Crystal, Space group, Theory, Remark, ΔEf [eV atom⁻¹], lab value
HfTi3C3N, R3m, r²SCAN, -, -1.32, -
Y4ScAg5, P4/mmm, GGA-PBEsol, -, -0.34, -
Sc₂Te₃ (scandium(III) telluride), #11, GGA-PBEsol, -, -1.22, -
InGa₃AsSb₃, #8, PET-MAD-S 1.6 (machine-learned potential), -, 0.03, -
KAcSeTe, #160, SG4, doubtful: it includes the strain energy of another functional's geometry, -1.55, -
Ba₈CuGa₂ intermetallic, #12, r2SCAN+SOC, -, -0.15, -
CdSiP₂ (cadmium silicon phosphide), #122, LDA, -, -0.20, formation enthalpy -108.8 kJ/mol
CdTa₂O₆ (cadmium metatantalate), #12, LDA, doubtful: it includes the strain energy of another functional's geometry, -2.76, -
CsAgTeCl6, P312, r²SCAN, doubtful: it includes the strain energy of another functional's geometry, -1.06, -
titanium indium gallium selenide Ti₆InGaSe, #216, HSE06, -, -0.39, -
Mg₆MnGa₂ intermetallic, #189, vdW-DF-cx, not the ground state; doubtful: it includes the strain energy of another functional's geometry, 0.03, -
Ca₂Mg₃ZnIn intermetallic, #2, r²SCAN, -, -0.24, -
michenerite (PdBiTe), -, r²SCAN, -, -0.35, -
CsKLi₂Cd₂O₄, #8, HSE06, -, -1.31, -
Ir2S3, Pbcn, r²SCAN, -, -0.53, formation enthalpy -0.485 eV/atom
Ga2AlAsSe3, Cm, HSE06, -, -0.71, -
Cu₂MgZnP₄O₁₄, #5, GGA-PBEsol, -, -2.00, -
GeTiO₄, #47, SCAN+rVV10, doubtful: it includes the strain energy of another functional's geometry, -2.68, -
CeSb (cerium antimonide), #225, HSE06, doubtful: it includes the strain energy of another functional's geometry, -1.79, "formation enthalpy -252 kJ/mol, or -1.306 eV/atom (calorimetry)"
hafnium copper germanide Hf₂CuGe₂, #12, r2SCAN+SOC, -, -0.58, -
Nb₆CoRh intermetallic, #200, PET-OMat-S (machine-learned potential), -, -0.16, -
AgCNTe, #58, PET-MAD-S 1.6 (machine-learned potential), -, 0.34, -
magnesium silver indium selenide Mg₂AgInSe₄, #121, PET-OMat-S+D3(BJ) (machine-learned potential), -, -0.79, -
ScTaRuFe intermetallic, #216, LDA, doubtful: it includes the strain energy of another functional's geometry, -0.43, -
V₃Ga₂ intermetallic, #127, HSE06, doubtful: it includes the strain energy of another functional's geometry, -0.17, -
KFeCl4, P21/c, r2SCAN+rVV10, doubtful: it includes the strain energy of another functional's geometry, -1.58, -
CdHg₆SeS₆, #44, HSE06, -, -0.33, -
AgTaN2, I-42d, vdW-DF3-opt1, -, -0.57, -
Ti4Au4AlIn3, Imm2, SG4, -, -0.36, -
barium strontium calcium oxide Ba₄SrCaO₆, #12, HSE06, doubtful: two programs disagree under PBEsol, -2.66, -
Fe2Co, I4/mmm, r2SCAN+rVV10, doubtful: it includes the strain energy of another functional's geometry, -0.17, -
BaSrAg2AsSb, Imm2, GGA-PBEsol, -, -0.77, -